First-principles data

## Ba6As3P (Cm)
LDA results
remark: doubtful: it includes the strain energy of another functional's geometry
formation energy per atom: -1.16 eV/atom

## KSnSb (P6₃mc)
GGA-PBEsol results
formation energy per atom: -0.33 eV/atom

## In₂AlN₂P (P3m1)
GGA-PBEsol results
formation energy per atom: -0.24 eV/atom

## ZnSnAs2 (Cm)
r²SCAN results
formation energy per atom: -0.22 eV/atom
measured: ZnSnAs2 (I-42d): formation enthalpy -58.6 kJ/mol, or -0.152 eV/atom

## HfNbO4 (I-4m2)
GGA-PBEsol results
formation energy per atom: -3.02 eV/atom

## AuGe₄P₂ (C2/m)
HSE results
formation energy per atom: 0.11 eV/atom

## C5H5Br3GaN (P21/c)
BEEF-vdW results
formation energy per atom: -0.37 eV/atom

## BaZrP₂ (R3̄m)
r2SCAN+SOC results
formation energy per atom: -1.36 eV/atom

## MnFe₄ (C2/m)
TM results
remark: doubtful: it includes the strain energy of another functional's geometry
formation energy per atom: 0.04 eV/atom

## La₄CSeS (Imma)
GGA-PBEsol results
formation energy per atom: -1.21 eV/atom

## Ge7S5Se2 (R-3m)
GGA-PBEsol results
formation energy per atom: -0.26 eV/atom

## YSc₂Ga₂N₅ (I4/mmm)
PET-OMat-S (machine-learned potential) results
formation energy per atom: -1.03 eV/atom

## K₂PdCd₂Cl₈ (C2/m)
GGA-PBEsol results
formation energy per atom: -1.26 eV/atom

## Ag2LaYS4 (I-4m2)
GGA-PBEsol results
formation energy per atom: -1.31 eV/atom

## Cu₃P (copper(I) phosphide) (Pm3̄m)
GGA-PBEsol results
formation energy per atom: 0.35 eV/atom
measured: Cu3P (P63cm): formation enthalpy -129 kJ/mol, or -0.3342 eV/atom (298 K, relative to white phosphorus)

## Cd₃LaZr₂ (P4/mmm)
LDA results
remark: doubtful: it includes the strain energy of another functional's geometry
formation energy per atom: -0.17 eV/atom

## Ir₈Li₃ZnGe₄ (I4/mmm)
optB88-vdW results
remark: doubtful: it includes the strain energy of another functional's geometry
formation energy per atom: -0.15 eV/atom

## In2O2Te (I4/mmm)
GGA-PBEsol results
formation energy per atom: -0.93 eV/atom

## ordered Mg₀.₄Cd₀.₆Se₀.₂S₀.₂Te₀.₆ (C222₁)
r2SCAN+D4 results
remark: doubtful: it includes the strain energy of another functional's geometry
formation energy per atom: -0.83 eV/atom

## BaPb₃S₄ (P4/mmm)
HSE results
remark: doubtful: it includes the strain energy of another functional's geometry
formation energy per atom: -0.97 eV/atom

## Pt5Se6Te4 (P-3m1)
HSE results
remark: doubtful: it includes the strain energy of another functional's geometry
formation energy per atom: -0.45 eV/atom

## LuZrN2 (P4/mmm)
PET-OMat-S (machine-learned potential) results
formation energy per atom: -1.89 eV/atom

## Cd₂Pd₆B (Fm3̄m)
mBEEF results
formation energy per atom: -0.43 eV/atom

## Zn₂AlO₄ (I4/mmm)
SevenNet-l3i5 (machine-learned potential) results
formation energy per atom: -1.47 eV/atom

## HgTcF₆ (C2/m)
rev-vdW-DF2 results
formation energy per atom: -1.80 eV/atom

## NaNiTl₂F₆ (I4/mmm)
SOGGA results
formation energy per atom: -1.88 eV/atom

## ordered Mo₀.₅W₀.₅Cr₂ (Pmma)
r²SCAN results
remark: doubtful: it includes the strain energy of another functional's geometry
formation energy per atom: 0.29 eV/atom

## Ba4Pd (Fdd2)
r²SCAN results
formation energy per atom: -0.28 eV/atom

## LiY₂Cu₂ (P4/mbm)
GGA-PBEsol results
formation energy per atom: -0.14 eV/atom

## K3AlF6 (Fm-3m), started as Fm-3m
MS2 results
remark: doubtful: it includes the strain energy of another functional's geometry
formation energy per atom: -3.09 eV/atom
measured: K3AlF6 (I41/a): formation enthalpy -3330 kJ/mol (298 K, thermochemical tables)

## La4Ge2SSe (Imma), Imma order with 62% unlike pairs
MACE-MPA-0 (machine-learned potential) results
formation energy per atom: -1.49 eV/atom

## RhGe₄ (P3₁21)
r2SCAN+rVV10 results
remark: doubtful: it includes the strain energy of another functional's geometry
formation energy per atom: -0.15 eV/atom